First-principles data

According to HSE06, hexagonal Al2CTi6 (space group P-62m, No. 189) has a ΔH_f of -0.42 eV per atom.
At the r2SCAN+D3(BJ) level, tetragonal Cu3PdPt2 (space group P4/mmm, No. 123) shows a ΔH_f of -0.14 eV per atom.
According to r2SCAN+D3(BJ), orthorhombic AgCa6Pt (space group Amm2, No. 38) has a ΔH_f of -0.39 eV per atom.
At the PET-OMAD-S (machine-learned potential) level, monoclinic ordered Ga0.25Al0.75P0.75As0.25 (space group Pm, No. 6) shows a ΔH_f of -0.49 eV per atom.
At the PET-OMAD-S (machine-learned potential) level, monoclinic ordered LiAlS0.5Se1.5 (space group C2, No. 5) shows a ΔH_f of -1.11 eV per atom.
According to PBEsol, trigonal AlO3Si (space group P-31m, No. 162) has a ΔH_f of -2.77 eV per atom.
At the SevenNet-l3i5+D3(BJ) (machine-learned potential) level, rhombohedral CaCd2Te4Zn (space group R3m, No. 160) shows a ΔH_f of -0.59 eV per atom.
According to MACE-MPA-0 (machine-learned potential), rhombohedral BeCdSe4Zn2 (space group R3m, No. 160) has a ΔH_f of -0.66 eV per atom.
At the HSE06 level, monoclinic ordered Mg0.5Cd0.5Te0.75S0.25 (space group Pm, No. 6) (remark: doubtful: it includes the strain energy of another functional's geometry) shows a ΔH_f of -0.83 eV per atom.
According to TM, tetragonal GaHfTa (space group P4/nmm, No. 129) has a ΔH_f of -0.40 eV per atom.
According to mBEEF, monoclinic Hf2S5SeZr (space group Cm, No. 8) has a ΔH_f of -1.60 eV per atom.
According to MACE-MPA-0 (machine-learned potential), tetragonal Co3Zn (space group P4/mmm, No. 123) has a ΔH_f of 0.00 eV per atom.
According to PET-OMat-S (machine-learned potential), Cu3Ni (space group P63/mmc) has a ΔH_f of 0.02 eV per atom.
According to PBEsol, hexagonal Al6CoGe2 (space group P-62m, No. 189) has a ΔH_f of -0.19 eV per atom.
At the HSE06 level, monoclinic Cr2InS3Sc6 (space group C2/m, No. 12) (remark: not the ground state) shows a ΔH_f of -1.01 eV per atom.
According to r2SCAN+rVV10, monoclinic As3La3LuSb3Y2 (space group Cm, No. 8) has a ΔH_f of -1.60 eV per atom.
At the r2SCAN+rVV10 level, orthorhombic As2Zn (space group Pna21, No. 33) shows a ΔH_f of -0.19 eV per atom. Measurements on As2Zn (P21/c) find a formation enthalpy of -73.61 kJ/mol (emf of a molten-salt cell).
At the r2SCAN+SOC level, hexagonal Cu6GaGe (space group P-6m2, No. 187) shows a ΔH_f of -0.04 eV per atom.
According to r2SCAN, orthorhombic AuNi2Sr2 (space group Immm, No. 71) has a ΔH_f of -0.22 eV per atom.
According to r2SCAN+D3(BJ), Fe2Ta2TeSe5 (space group Pm) (remark: not the ground state) has a ΔH_f of -0.61 eV per atom.
At the HSE06 level, orthorhombic AgAl6In2Zn (space group Amm2, No. 38) shows a ΔH_f of 0.08 eV per atom.
According to MS0, triclinic AuCl6Hf (space group P-1, No. 2) (remark: doubtful: it includes the strain energy of another functional's geometry) has a ΔH_f of -1.18 eV per atom.
According to HSE06, tetragonal ordered Mg0.5Cd0.25Zn0.25S (space group P-4m2, No. 115) (remark: doubtful: it includes the strain energy of another functional's geometry) has a ΔH_f of -1.22 eV per atom.
According to HSE06, tetragonal AsBr5ClCs2Na (space group I4mm, No. 107) has a ΔH_f of -1.40 eV per atom.
At the r2SCAN level, BeZnTeSe (space group Pmc21) shows a ΔH_f of -0.64 eV per atom.
At the HSE06 level, Sc2HfSe4 (space group Cmmm) (remark: doubtful: it includes the strain energy of another functional's geometry) shows a ΔH_f of -1.73 eV per atom.
At the HSE06 level, hexagonal ordered Ca2NCl0.5I0.5 (space group P-6m2, No. 187) shows a ΔH_f of -1.42 eV per atom.
According to HSE06, tetragonal Li3O4P (space group I-42m, No. 121) has a ΔH_f of -2.49 eV per atom. As measured, Li3O4P (phase not stated) has a formation enthalpy of -2095.8 kJ/mol (298.15 K).
According to r2SCAN, tetragonal BaPbPdSi2 (space group I4mm, No. 107) has a ΔH_f of -0.43 eV per atom.
According to vdW-DF3-opt1, orthorhombic ordered BaZn0.5Cd1.5Ge2 (space group C222, No. 21) has a ΔH_f of -0.41 eV per atom.
According to r2SCAN+D3(BJ), monoclinic GaI2 (space group C2/m, No. 12) (remark: doubtful: it relaxed to a cell whose proportions differ from the given one's by over 8%) has a ΔH_f of -0.77 eV per atom.
At the AM05 level, orthorhombic Ni5Re (space group Cmmm, No. 65) (remark: doubtful: it includes the strain energy of another functional's geometry) shows a ΔH_f of 0.00 eV per atom.